Relaxed structures from a DFT study of Cr on Bi's site in SrBi2Ta2O9 (Cmc21)

They can include metastable forms and reference structures, such as a clean host or a free molecule. Learned potentials proposed many of the starting structures, and made any amorphous part.

A periodic cell (Bi35CrO162Sr18Ta36, atomic moments summing to 2.7 μB), relaxed in r2SCAN:
252
Lattice="12.5713 8.3291 0 12.5713 -8.3291 0 0 0 -16.6749" pbc="T T T"
Bi 17.586 -1.156 -16.271
Bi 7.421 -1.068 -16.307
Bi 20.115 1.608 -16.295
Bi 7.587 4.433 -16.256
Bi 17.582 4.388 -16.302
Cr 5.161 1.983 -16.009
O 10.471 -2.699 -15.505
O 14.741 -2.728 -15.501
O 2.021 0.043 -15.514
O 23.057 0.085 -15.513
O 10.442 2.862 -15.513
O 14.694 2.852 -15.507
O 10.907 -5.496 -15.401
O 14.169 -5.509 -15.391
O 14.274 0.047 -15.398
O 10.871 0.056 -15.393
O 10.886 5.609 -15.396
O 14.251 5.589 -15.411
O 6.184 0.387 -15.241
O 6.229 -2.585 -15.105
O 18.859 -2.606 -15.073
O 18.86 0.152 -15.092
O 18.86 2.933 -15.106
O 6.307 3.031 -14.998
O 3.957 1.765 -14.432
O 12.588 -1.628 -14.079
O 8.605 -0.954 -14.082
O 16.52 -0.98 -14.092
Ta 2.133 1.408 -14.053
O 21.211 1.802 -14.113
O 12.567 3.915 -14.077
O 8.641 4.61 -14.098
O 16.507 4.584 -14.071
O 12.595 -7.177 -14.018
Ta 10.483 -6.914 -14.008
Sr 12.573 -4.142 -13.971
Ta 10.433 -1.357 -14.011
Ta 14.666 -1.37 -14.003
Sr 12.572 1.395 -13.98
Ta 10.483 4.188 -14
Ta 14.662 4.186 -14.005
Sr 12.584 6.97 -13.998
Bi 7.47 1.28 -13.558
Bi 7.527 -4.297 -13.52
Bi 17.605 -4.201 -13.454
Bi 4.954 -1.545 -13.501
Bi 20.136 -1.494 -13.505
Bi 17.592 1.248 -13.502
O 10.447 -2.838 -12.733
O 14.705 -2.844 -12.724
O 2.204 -0.059 -12.748
O 23.011 -0.072 -12.741
O 10.451 2.707 -12.733
O 14.684 2.706 -12.733
O 10.87 -5.593 -12.617
O 14.389 -5.604 -12.632
O 10.882 -0.048 -12.617
O 14.274 -0.049 -12.612
O 10.896 5.51 -12.613
O 14.253 5.516 -12.623
O 6.241 -0.062 -12.364
O 6.269 -2.844 -12.333
O 18.866 -2.819 -12.317
O 18.872 -0.056 -12.315
O 6.252 2.717 -12.309
O 18.849 2.713 -12.324
O 8.62 -4.528 -11.326
O 12.587 -3.937 -11.327
O 3.945 -1.786 -11.333
O 21.204 -1.764 -11.319
O 8.616 1.01 -11.307
O 16.52 1.018 -11.32
O 12.577 1.639 -11.299
O 12.589 7.222 -11.321
Sr 12.594 -6.919 -11.227
O 16.549 -4.477 -11.249
Ta 10.468 -4.167 -11.231
Ta 14.687 -4.165 -11.219
Ta 2.094 -1.382 -11.234
Sr 12.569 -1.396 -11.209
Ta 10.457 1.376 -11.232
Ta 14.664 1.383 -11.224
Sr 12.577 4.154 -11.204
Ta 10.481 6.94 -11.232
Bi 7.522 -1.175 -10.774
Bi 17.596 -1.183 -10.718
Bi 5.015 1.603 -10.714
Bi 20.113 1.585 -10.735
Bi 7.555 4.36 -10.699
Bi 17.596 4.355 -10.741
O 10.484 -2.695 -9.956
O 2.124 0.091 -9.96
O 23.043 0.085 -9.957
O 10.457 2.861 -9.961
O 14.686 2.865 -9.956
O 14.664 -2.688 -9.949
O 10.878 -5.49 -9.842
O 14.273 -5.495 -9.839
O 10.881 0.059 -9.839
O 14.269 0.061 -9.833
O 10.892 5.617 -9.842
O 14.269 5.62 -9.84
O 6.301 -2.668 -9.554
O 6.264 0.114 -9.562
O 18.845 -2.664 -9.533
O 18.875 0.112 -9.534
O 6.31 2.878 -9.514
O 18.845 2.886 -9.54
O 8.625 -0.989 -8.57
O 16.518 -0.994 -8.552
O 21.2 1.783 -8.556
O 8.631 4.561 -8.569
O 12.576 -7.176 -8.519
Ta 10.475 -6.918 -8.453
O 12.574 -1.622 -8.512
Ta 10.469 -1.366 -8.451
O 3.949 1.784 -8.531
O 12.57 3.926 -8.524
Ta 10.483 4.181 -8.453
O 16.519 4.558 -8.542
Ta 14.669 -6.922 -8.444
Sr 12.57 -4.144 -8.427
Ta 14.666 -1.369 -8.444
Sr 12.57 1.402 -8.429
Ta 14.673 4.183 -8.449
Sr 12.572 6.96 -8.424
Bi 7.543 -4.321 -7.964
Bi 5.033 -1.558 -7.974
Bi 7.539 1.222 -7.957
Bi 17.602 -4.329 -7.934
Bi 20.11 -1.548 -7.94
Bi 17.604 1.231 -7.948
O 10.448 -2.848 -7.178
O 14.69 -2.845 -7.168
O 2.111 -0.076 -7.178
O 23.023 -0.07 -7.176
O 10.46 2.704 -7.177
O 14.683 2.705 -7.177
O 10.877 -5.598 -7.06
O 14.264 -5.599 -7.059
O 10.877 -0.053 -7.059
O 14.268 -0.048 -7.054
O 10.871 5.506 -7.062
O 14.259 5.503 -7.06
O 6.299 -2.862 -6.773
O 18.84 -2.857 -6.752
O 6.271 -0.091 -6.784
O 18.871 -0.079 -6.756
O 18.849 2.697 -6.764
O 6.306 2.694 -6.73
O 8.625 -4.541 -5.766
O 16.515 -4.543 -5.771
O 3.946 -1.772 -5.774
O 21.19 -1.779 -5.762
O 8.63 0.991 -5.777
O 16.522 1.026 -5.767
Sr 12.563 -6.951 -5.652
Ta 10.472 -4.168 -5.669
Ta 14.667 -4.176 -5.664
O 12.572 -3.913 -5.745
Ta 10.476 1.375 -5.668
Ta 14.668 1.372 -5.665
O 12.569 1.632 -5.744
Ta 10.466 6.931 -5.67
Ta 14.669 6.924 -5.673
O 12.565 7.184 -5.739
Sr 12.578 -1.396 -5.641
Sr 12.566 4.153 -5.649
Bi 7.54 -1.195 -5.184
Bi 17.594 -1.206 -5.168
Bi 5.015 1.566 -5.173
Bi 20.116 1.572 -5.178
Bi 17.604 4.34 -5.192
Bi 7.512 4.343 -5.139
O 10.474 -2.694 -4.392
O 14.689 -2.707 -4.381
O 2.106 0.076 -4.403
O 23.023 0.079 -4.396
O 14.663 2.85 -4.398
O 10.443 2.852 -4.401
O 10.876 -5.498 -4.281
O 14.256 -5.504 -4.285
O 14.278 0.046 -4.274
O 10.9 0.051 -4.277
O 10.862 5.602 -4.282
O 14.267 5.603 -4.282
O 6.299 -2.682 -3.99
O 18.815 -2.667 -3.974
O 6.263 0.104 -4.016
O 18.875 0.103 -3.979
O 18.842 2.878 -3.988
O 6.259 2.876 -3.91
O 12.568 -7.191 -2.961
O 8.638 -0.984 -3.004
O 16.522 -0.973 -3.003
O 3.932 1.759 -3.014
O 21.192 1.782 -2.997
O 12.559 3.92 -2.968
O 8.608 4.535 -2.979
O 16.513 4.51 -3.008
Ta 10.461 -6.921 -2.89
Ta 14.653 -6.938 -2.894
Sr 12.572 -4.157 -2.869
O 12.603 -1.649 -2.928
Ta 10.472 -1.366 -2.885
Ta 14.686 -1.389 -2.869
Sr 12.584 1.395 -2.866
Ta 10.463 4.173 -2.893
Ta 14.665 4.171 -2.896
Sr 12.556 6.941 -2.878
Bi 7.522 -4.32 -2.403
Bi 4.999 -1.567 -2.433
Bi 20.07 -1.587 -2.394
Bi 17.607 1.222 -2.407
Bi 17.559 -4.468 -2.276
Bi 7.471 1.224 -2.342
O 10.466 -2.85 -1.613
O 14.814 -2.886 -1.594
O 2.097 -0.085 -1.624
O 23.004 -0.07 -1.614
O 10.467 2.697 -1.619
O 14.676 2.688 -1.62
O 10.886 -5.6 -1.501
O 14.272 -5.601 -1.51
O 10.891 -0.051 -1.496
O 14.28 -0.067 -1.484
O 10.844 5.498 -1.504
O 14.253 5.49 -1.51
O 6.246 -0.174 -1.296
O 6.258 -2.897 -1.224
O 18.835 -2.916 -1.177
O 18.855 -0.105 -1.204
O 18.848 2.678 -1.21
O 6.175 2.548 -1.019
O 8.641 -4.552 -0.203
O 12.617 -3.903 -0.197
O 3.926 -1.797 -0.226
O 21.187 -1.784 -0.161
O 8.629 1.007 -0.235
O 16.524 1.01 -0.197
O 12.572 1.632 -0.171
O 12.544 7.163 -0.219
Sr 12.563 -6.967 -0.099
Ta 10.478 -4.17 -0.11
Ta 14.678 -4.213 -0.088
Sr 12.57 -1.393 -0.077
Ta 10.475 1.383 -0.112
Ta 14.674 1.38 -0.106
Sr 12.558 4.156 -0.097
Ta 10.477 6.932 -0.112
Ta 14.662 6.921 -0.124
O 16.505 -4.848 -0.026

A periodic cell (Bi35CrO162Sr18Ta36, charge +2, atomic moments summing to 0.9 μB), relaxed in r2SCAN with forces of up to 0.12 eV/Å left:
252
Lattice="12.5713 8.3291 0 12.5713 -8.3291 0 0 0 -16.6749" pbc="T T T"
Bi 7.701 -1.734 -16.599
O 4.735 0.722 -16.396
Bi 17.59 -1.207 -16.265
Bi 20.084 1.557 -16.281
Bi 17.55 4.315 -16.279
Bi 7.607 4.427 -16.276
Cr 4.971 2.248 -16.145
O 10.525 -2.694 -15.509
O 14.701 -2.716 -15.506
O 2.063 0.039 -15.485
O 23.032 0.077 -15.506
O 14.738 2.849 -15.5
O 10.467 2.866 -15.515
O 10.884 -5.495 -15.405
O 14.12 -5.503 -15.414
O 10.893 0.059 -15.381
O 14.29 0.051 -15.39
O 10.905 5.604 -15.385
O 14.253 5.587 -15.407
O 6.276 -2.574 -15.219
O 18.871 -2.669 -15.079
O 18.873 0.111 -15.095
O 6.262 2.842 -15.093
O 18.839 2.878 -15.077
O 3.897 2.026 -14.368
O 8.597 -1.01 -14.178
Ta 14.68 -6.891 -14.056
O 16.531 -0.998 -14.109
O 21.205 1.788 -14.065
O 12.596 3.905 -14.066
O 8.639 4.567 -14.103
O 16.531 4.591 -14.114
O 12.583 -7.18 -14.038
Ta 10.484 -6.929 -14
Sr 12.546 -4.129 -13.957
O 12.606 -1.614 -14.05
Ta 10.422 -1.357 -14.012
Ta 14.668 -1.372 -13.994
Sr 12.582 1.384 -13.987
Ta 10.49 4.186 -14.003
Ta 14.656 4.181 -14.007
Sr 12.598 6.97 -14.001
Bi 7.577 -4.382 -13.477
Bi 20.133 -1.538 -13.484
Bi 17.607 1.217 -13.506
Bi 17.592 -4.265 -13.388
Bi 4.948 -1.632 -13.441
Bi 7.642 1.263 -13.332
O 10.449 2.701 -12.753
O 10.448 -2.849 -12.737
O 14.72 -2.847 -12.725
O 23.035 -0.076 -12.732
O 2.232 -0.023 -12.744
O 14.7 2.714 -12.717
O 10.877 -5.594 -12.617
O 14.312 -5.592 -12.628
O 10.846 -0.053 -12.619
O 14.298 -0.033 -12.605
O 10.9 5.506 -12.612
O 14.288 5.525 -12.637
O 6.267 -0.086 -12.428
O 6.278 -2.902 -12.334
O 18.872 -2.82 -12.262
O 18.876 -0.082 -12.309
O 6.343 2.724 -12.283
O 18.857 2.67 -12.299
O 3.966 -1.785 -11.397
O 8.62 1.075 -11.405
O 8.62 -4.542 -11.337
O 16.546 -4.516 -11.317
O 12.589 -3.925 -11.314
O 21.214 -1.75 -11.303
O 16.549 1.035 -11.285
O 12.546 1.641 -11.316
O 12.625 7.212 -11.331
Sr 12.59 -6.926 -11.22
Ta 10.47 -4.171 -11.229
Ta 14.667 -4.172 -11.223
Ta 2.096 -1.365 -11.241
Sr 12.568 -1.396 -11.217
Ta 10.543 1.397 -11.22
Ta 14.715 1.375 -11.219
Sr 12.609 4.174 -11.206
Ta 10.485 6.931 -11.226
Bi 7.528 -1.262 -10.704
Bi 17.619 -1.236 -10.713
Bi 20.118 1.53 -10.717
Bi 5.021 1.574 -10.664
Bi 7.572 4.338 -10.677
Bi 17.608 4.287 -10.715
O 10.473 -2.695 -9.963
O 14.678 -2.694 -9.953
O 2.156 0.087 -9.956
O 23.075 0.08 -9.956
O 10.449 2.872 -9.966
O 14.672 2.858 -9.953
O 10.876 -5.495 -9.84
O 14.292 -5.497 -9.84
O 10.845 0.069 -9.84
O 14.261 0.061 -9.84
O 10.911 5.616 -9.842
O 14.314 5.622 -9.848
O 6.272 0.085 -9.563
O 6.305 -2.702 -9.547
O 18.848 -2.688 -9.507
O 18.882 0.078 -9.527
O 18.852 2.849 -9.531
O 6.318 2.87 -9.501
O 8.615 -1.031 -8.596
O 3.967 1.773 -8.559
O 12.6 -7.174 -8.521
O 12.559 -1.621 -8.528
O 16.518 -1.01 -8.538
O 21.204 1.75 -8.532
O 12.58 3.931 -8.53
O 16.538 4.528 -8.538
O 8.646 4.57 -8.54
Ta 10.482 -6.927 -8.447
Ta 14.673 -6.925 -8.437
Sr 12.577 -4.15 -8.423
Ta 10.475 -1.383 -8.442
Ta 14.67 -1.375 -8.445
Sr 12.586 1.399 -8.409
Ta 10.499 4.184 -8.442
Ta 14.684 4.182 -8.445
Sr 12.59 6.959 -8.423
Bi 17.59 1.207 -7.956
Bi 7.554 -4.351 -7.932
Bi 17.615 -4.332 -7.908
Bi 5.028 -1.575 -7.923
Bi 20.128 -1.563 -7.932
Bi 7.548 1.211 -7.918
O 10.444 -2.854 -7.172
O 14.668 -2.845 -7.165
O 2.132 -0.072 -7.171
O 23.052 -0.073 -7.168
O 10.473 2.699 -7.182
O 14.691 2.705 -7.169
O 10.884 -5.601 -7.06
O 14.285 -5.598 -7.056
O 10.864 -0.055 -7.064
O 14.268 -0.048 -7.06
O 10.888 5.506 -7.056
O 14.28 5.507 -7.063
O 6.302 -2.888 -6.754
O 6.278 -0.105 -6.753
O 18.837 2.668 -6.761
O 18.855 -2.863 -6.731
O 18.872 -0.088 -6.749
O 6.324 2.687 -6.719
O 8.621 -4.565 -5.767
O 3.959 -1.775 -5.765
O 21.201 -1.766 -5.751
O 8.633 0.995 -5.773
O 16.524 0.994 -5.77
O 16.521 -4.534 -5.745
Ta 10.468 -4.181 -5.663
Ta 14.672 -4.18 -5.657
O 12.562 -3.923 -5.73
Ta 10.486 1.376 -5.663
Ta 14.679 1.374 -5.66
O 12.576 1.63 -5.741
Ta 10.481 6.919 -5.667
Ta 14.671 6.927 -5.661
O 12.585 7.182 -5.735
Sr 12.57 -6.952 -5.646
Sr 12.586 -1.401 -5.65
Sr 12.586 4.152 -5.639
Bi 17.589 -1.233 -5.177
Bi 20.092 1.499 -5.231
Bi 17.594 4.34 -5.188
Bi 7.549 -1.186 -5.125
Bi 5.032 1.541 -5.13
Bi 7.54 4.317 -5.146
O 10.451 -2.704 -4.379
O 14.682 -2.709 -4.379
O 2.098 0.073 -4.386
O 23.039 0.07 -4.385
O 14.696 2.847 -4.386
O 10.448 2.853 -4.399
O 10.862 -5.507 -4.271
O 14.251 -5.51 -4.28
O 10.909 0.05 -4.282
O 14.281 0.044 -4.272
O 10.88 5.601 -4.278
O 14.285 5.598 -4.281
O 6.31 -2.719 -3.96
O 18.82 -2.702 -3.956
O 18.88 0.059 -3.982
O 18.827 2.829 -4.014
O 6.258 0.087 -3.942
O 6.27 2.9 -3.927
O 16.535 -1.016 -2.991
O 8.66 -0.934 -2.969
O 21.18 1.749 -3.002
O 3.936 1.775 -3.029
O 12.572 3.911 -2.968
O 8.627 4.549 -2.976
O 16.525 4.558 -2.961
O 12.551 -7.176 -2.921
Ta 14.67 -6.933 -2.88
Sr 12.555 -4.166 -2.895
O 12.59 -1.651 -2.931
Ta 10.506 -1.365 -2.885
Ta 14.687 -1.383 -2.878
Sr 12.595 1.401 -2.859
Ta 23.033 1.384 -2.894
Ta 10.477 4.168 -2.886
Ta 14.674 4.179 -2.878
Sr 12.573 6.944 -2.873
Bi 7.538 -4.46 -2.521
Bi 17.593 -4.366 -2.419
Bi 5.025 -1.601 -2.381
Bi 20.099 -1.591 -2.408
Bi 17.601 1.166 -2.389
Bi 7.504 1.146 -2.185
O 14.778 -2.871 -1.599
O 10.445 -2.828 -1.593
O 2.108 -0.089 -1.612
O 22.992 -0.075 -1.596
O 10.472 2.698 -1.61
O 14.702 2.698 -1.606
O 10.816 -5.586 -1.487
O 14.27 -5.599 -1.507
O 14.288 -0.063 -1.49
O 10.91 -0.044 -1.491
O 10.87 5.499 -1.499
O 14.225 5.496 -1.51
O 6.32 -2.991 -1.224
O 18.859 -2.925 -1.205
O 6.471 -0.403 -1.174
O 18.879 -0.127 -1.179
O 18.874 2.624 -1.23
O 6.071 2.619 -1.025
O 3.906 -1.928 -0.26
O 12.598 -3.887 -0.225
O 8.649 0.974 -0.208
O 16.538 0.978 -0.201
O 12.598 1.629 -0.16
O 12.554 7.173 -0.189
Sr 12.545 -6.977 -0.109
O 8.581 -4.379 -0.114
Ta 10.443 -4.181 -0.106
Ta 14.56 -4.171 -0.102
O 21.204 -1.85 -0.147
Sr 12.568 -1.363 -0.064
Ta 10.478 1.375 -0.099
Ta 14.685 1.374 -0.103
Sr 12.572 4.147 -0.095
Ta 10.492 6.919 -0.105
Ta 14.677 6.92 -0.114
O 16.464 -4.742 -0.036

A periodic cell (Bi15CrO72Sr8Ta16, charge +1, atomic moments summing to 1.8 μB), relaxed in r2SCAN with forces of up to 0.14 eV/Å left:
112
Lattice="0 0 -11.1166 0 11.1055 -5.5583 12.5713 -2.7764 0" pbc="T T T"
O 10.471 8.388 -15.517
O 1.708 8.338 -15.43
O 6.217 8.561 -15.117
O 8.637 4.55 -14.102
O 3.943 7.373 -14.095
Ta 10.486 4.178 -14.024
O 0.037 6.659 -14.047
Ta 2.105 6.92 -13.998
Sr 0.022 9.739 -14.031
Bi 7.488 6.789 -13.531
Bi 4.901 9.512 -13.491
Bi 4.984 3.829 -13.383
O 10.496 2.691 -12.752
O 10.411 8.26 -12.757
O 1.698 2.713 -12.659
O 2.274 5.419 -12.726
O 10.889 5.503 -12.647
O 1.696 8.263 -12.636
O 6.281 5.417 -12.321
O 6.248 8.227 -12.34
O 6.194 2.537 -12.118
O 8.635 1.01 -11.371
O 0.013 9.98 -11.352
Ta 10.464 1.364 -11.26
O 0.076 4.405 -11.327
O 8.634 6.54 -11.321
Ta 10.498 6.944 -11.267
O 3.953 9.308 -11.335
Ta 2.096 9.704 -11.261
Sr 12.558 -1.434 -11.23
O 3.926 3.315 -11.159
Ta 2.075 4.086 -11.223
Sr -0.001 6.921 -11.235
Bi 7.362 -1.051 -10.821
Bi 7.65 4.489 -10.759
Bi 5.021 7.118 -10.731
Cr 5.215 2.054 -10.42
O 2.033 0.022 -9.966
O 10.487 2.83 -9.981
O 2.215 5.555 -9.967
O 10.472 8.391 -9.969
O 10.9 0.031 -9.883
O 6.039 0.484 -9.869
O 1.59 2.786 -9.855
O 10.905 5.594 -9.887
O 1.717 8.354 -9.88
O 6.294 8.46 -9.566
O 6.242 3.096 -9.513
O 6.329 5.722 -9.548
O 3.965 1.807 -8.878
O 8.656 4.573 -8.586
O 0.036 6.67 -8.582
O 3.964 7.283 -8.559
Ta 10.438 -1.356 -8.48
O 8.614 -0.895 -8.545
O 0.021 1.141 -8.47
Ta 2.135 1.397 -8.517
Ta 10.497 4.185 -8.481
Ta 2.1 6.938 -8.475
Sr 0.007 9.72 -8.456
Sr 0.002 4.153 -8.441
Bi 7.558 6.83 -7.951
Bi 4.97 9.533 -8.007
Bi 7.516 1.249 -7.893
Bi 4.984 4.141 -7.813
O 2.222 -0.091 -7.219
O 10.501 2.71 -7.208
O 2.126 5.461 -7.191
O 10.425 8.251 -7.192
O 10.881 -0.047 -7.091
O 1.824 2.707 -7.091
O 10.898 5.495 -7.096
O 1.697 8.253 -7.094
O 6.238 -0.103 -6.853
O 6.289 5.508 -6.757
O 6.274 8.244 -6.78
O 6.254 2.715 -6.744
O 8.614 1.063 -5.913
O 0.011 4.382 -5.78
O 8.641 6.502 -5.766
O 12.555 7.152 -5.78
O 3.935 9.321 -5.819
Sr 0.013 1.395 -5.71
Ta 10.487 1.381 -5.71
O 3.981 3.863 -5.727
Ta 2.102 4.149 -5.676
Sr 0.011 6.922 -5.671
Ta 10.486 6.921 -5.689
Ta 2.093 9.678 -5.688
Bi 7.512 -1.214 -5.226
Bi 4.995 1.601 -5.15
Bi 4.997 7.182 -5.184
Bi 7.539 4.397 -5.122
O 2.108 0.055 -4.42
O 10.476 2.838 -4.416
O 2.102 5.606 -4.391
O 10.851 0.047 -4.331
O 1.703 2.803 -4.322
O 10.903 5.573 -4.305
O 6.284 0.147 -4.085
O 6.269 5.732 -3.994
O 6.26 2.896 -3.891
O 8.627 -0.974 -3.051
O 12.567 -1.629 -2.995
O 3.934 1.747 -3.021
Ta 10.459 -1.375 -2.918
Ta 2.075 1.372 -2.907
Sr 12.57 1.37 -2.901
Bi 7.486 1.232 -2.405
O 2.083 -0.103 -1.649
O 10.895 -0.053 -1.533
O 6.274 -0.184 -1.403

A periodic cell (Bi15CrO72Sr8Ta16, charge +2, net moment 1 μB), relaxed in HSE06 with forces of up to 0.13 eV/Å left:
112
Lattice="0 0 -11.1166 0 11.1055 -5.5583 12.5713 -2.7764 0" pbc="T T T"
Bi 7.719 9.31 -16.525
O 10.553 8.375 -15.516
O 1.662 8.331 -15.436
O 6.254 8.526 -15.213
O 8.647 4.53 -14.059
O 0.013 6.662 -14.058
O 3.916 7.342 -14.149
Ta 10.486 4.155 -13.987
Ta 2.061 6.937 -14.007
Sr 0.002 9.739 -14.02
Bi 4.987 3.926 -13.443
Bi 7.542 6.691 -13.413
Bi 4.957 9.45 -13.376
O 10.469 2.688 -12.732
O 2.187 5.468 -12.715
O 10.416 8.247 -12.741
O 1.689 8.287 -12.661
O 10.903 5.501 -12.648
O 6.312 5.329 -12.315
O 6.22 8.119 -12.327
O 6.031 2.562 -12.132
O 0.023 4.433 -11.353
O 3.928 9.296 -11.377
O 8.647 0.99 -11.314
O 8.651 6.452 -11.316
Ta 2.071 9.718 -11.252
O 0.012 9.97 -11.343
Sr 12.548 -1.454 -11.23
Ta 10.466 1.344 -11.23
O 3.856 3.529 -11.182
Ta 1.965 4.143 -11.224
Sr 12.568 4.172 -11.223
Ta 10.488 6.925 -11.25
O 4.756 0.702 -10.8
Bi 7.585 4.332 -10.694
Bi 5.019 7.086 -10.64
Cr 4.923 2.205 -10.543
O 10.493 2.817 -9.967
O 10.458 8.37 -9.959
O 2.03 0.005 -9.93
O 10.923 0.027 -9.875
O 1.532 2.796 -9.891
O 2.102 5.574 -9.943
O 10.903 5.59 -9.876
O 1.704 8.352 -9.888
O 6.312 5.617 -9.554
O 6.231 2.807 -9.536
O 6.274 8.404 -9.522
O 3.852 2.004 -8.85
O 8.625 -1.057 -8.701
O 8.649 4.514 -8.609
Ta 10.435 -1.378 -8.472
O 0.02 1.14 -8.459
Ta 2.066 1.415 -8.502
O 12.558 3.916 -8.541
Ta 10.508 4.156 -8.475
O 3.924 7.306 -8.534
Sr 0 9.713 -8.454
Sr 12.549 1.384 -8.419
Ta 2.077 6.953 -8.449
Bi 7.584 6.63 -7.953
Bi 5.028 3.99 -7.778
Bi 5.02 9.473 -7.828
Bi 7.608 1.221 -7.715
O 2.204 -0.038 -7.183
O 10.466 2.707 -7.191
O 2.075 5.493 -7.163
O 10.489 8.275 -7.173
O 10.814 -0.051 -7.099
O 1.735 2.739 -7.096
O 10.82 5.501 -7.087
O 1.649 8.275 -7.108
O 6.291 -0.16 -6.842
O 6.308 8.085 -6.764
O 6.312 2.643 -6.694
O 6.364 5.381 -6.74
O 8.621 1.068 -5.834
O 12.541 1.608 -5.778
O 3.942 3.823 -5.767
O 12.563 7.131 -5.781
O 3.875 9.17 -5.832
Sr 12.569 -1.393 -5.71
Ta 10.522 1.383 -5.67
Ta 2.092 4.138 -5.677
O 8.625 6.739 -5.735
Sr 0 6.923 -5.669
Ta 10.513 6.899 -5.669
Ta 2.074 9.683 -5.673
Bi 4.965 7.087 -5.091
Bi 7.521 -1.235 -5.02
Bi 5.011 1.523 -5.022
Bi 7.513 4.325 -5.034
O 2.1 0.036 -4.393
O 10.478 2.825 -4.392
O 2.074 5.584 -4.382
O 10.861 0.03 -4.329
O 1.68 2.797 -4.332
O 10.865 5.56 -4.309
O 6.27 0.106 -3.954
O 6.218 2.938 -3.908
O 6.277 5.68 -3.935
O 12.567 -1.639 -3.004
O 8.656 -1.003 -3.014
O 3.907 1.755 -3.041
Ta 10.504 -1.395 -2.903
Ta 2.06 1.381 -2.889
Sr 12.565 1.378 -2.906
Bi 7.475 1.126 -2.096
O 2.078 -0.081 -1.616
O 1.673 2.731 -1.551
O 10.893 -0.049 -1.533
O 6.504 -0.447 -1.14

A periodic cell (Bi15CrO72Sr8Ta16, charge +1, net moment 2 μB), relaxed in HSE06 with forces of up to 0.28 eV/Å left:
112
Lattice="0 0 -11.1166 0 11.1055 -5.5583 12.5713 -2.7764 0" pbc="T T T"
O 10.415 8.449 -15.535
O 1.642 8.39 -15.423
O 6.222 8.382 -15.098
O 12.509 3.946 -14.117
O 8.609 4.596 -14.128
O 3.865 7.317 -14.11
Ta 10.446 4.219 -14.002
Ta 2.015 6.977 -14.016
Sr 12.55 7.014 -13.998
Bi 7.489 6.696 -13.497
Bi 5.025 3.893 -13.352
Bi 4.917 9.476 -13.414
O 10.418 2.735 -12.746
O 1.939 5.554 -12.681
O 1.637 8.328 -12.65
O 10.472 8.265 -12.742
O 1.7 2.808 -12.625
O 10.836 5.519 -12.61
O 6.238 2.425 -12.396
O 6.327 5.344 -12.33
O 6.158 8.119 -12.312
O 3.86 9.382 -11.393
O 12.431 1.615 -11.264
O 3.93 4.03 -11.346
O 8.617 6.633 -11.296
O 12.532 7.195 -11.312
Sr 12.529 -1.322 -11.193
Ta 10.464 1.458 -11.203
Ta 2.123 4.199 -11.216
Sr 12.551 4.178 -11.206
Ta 10.481 6.964 -11.218
Ta 2.013 9.742 -11.229
O 8.455 1.351 -11.145
Cr 6.677 1.427 -10.937
Bi 7.56 -1.505 -10.672
Bi 7.718 4.495 -10.653
Bi 4.989 7.069 -10.64
O 10.441 2.94 -9.961
O 10.495 8.444 -9.965
O 2.064 0.067 -9.889
O 1.714 2.851 -9.853
O 2.019 5.642 -9.907
O 1.642 8.389 -9.859
O 6.362 0.113 -9.807
O 10.713 0.111 -9.837
O 10.863 5.648 -9.838
O 6.548 2.792 -9.691
O 6.317 5.673 -9.573
O 6.185 8.452 -9.539
O 12.493 -1.554 -8.569
O 8.578 -1.106 -8.521
O 12.519 3.953 -8.492
O 8.644 4.666 -8.538
O 3.879 7.43 -8.489
Ta 10.458 -1.361 -8.433
Ta 2.106 1.448 -8.447
Sr 12.537 1.412 -8.44
Ta 10.498 4.216 -8.415
Ta 2.044 7.008 -8.42
Sr 12.543 7.019 -8.419
O 3.894 1.809 -8.281
Bi 5.09 3.735 -8.086
Bi 7.527 6.71 -7.858
Bi 7.655 1.081 -7.778
Bi 5.011 9.536 -7.813
O 10.389 2.726 -7.191
O 10.401 8.275 -7.201
O 1.988 0.001 -7.134
O 10.812 -0.024 -7.066
O 1.582 2.788 -7.084
O 2.048 5.552 -7.134
O 1.609 8.343 -7.077
O 10.867 5.539 -7.042
O 6.275 -0.208 -6.814
O 6.323 2.6 -6.794
O 6.255 5.414 -6.766
O 6.25 8.233 -6.679
O 3.886 3.751 -5.856
O 8.616 0.989 -5.773
O 12.499 1.677 -5.75
O 8.61 6.608 -5.757
O 3.864 9.32 -5.815
Sr 12.54 -1.367 -5.667
Ta 2.075 4.159 -5.696
Ta 10.466 6.969 -5.655
O 12.528 7.258 -5.734
Ta 2.049 9.764 -5.656
Ta 10.491 1.415 -5.647
Sr 12.552 4.188 -5.639
Bi 7.474 -1.371 -5.183
Bi 4.97 1.597 -5.195
Bi 7.483 4.351 -5.157
Bi 4.957 7.041 -5.128
O 10.392 2.886 -4.405
O 2.065 5.599 -4.362
O 1.983 0.067 -4.345
O 10.857 0.101 -4.268
O 1.633 2.836 -4.31
O 10.849 5.649 -4.282
O 6.282 0.098 -4.085
O 6.27 2.84 -4.031
O 6.235 5.652 -3.991
O 8.599 -1.01 -3.141
O 3.877 1.759 -3.078
O 12.499 -1.528 -2.879
Ta 10.453 -1.354 -2.884
Ta 2.057 1.444 -2.883
Sr 12.544 1.427 -2.857
Bi 7.599 1.106 -2.733
O 2.05 -0.004 -1.584
O 10.641 -0.007 -1.474
O 6.58 -0.085 -1.23
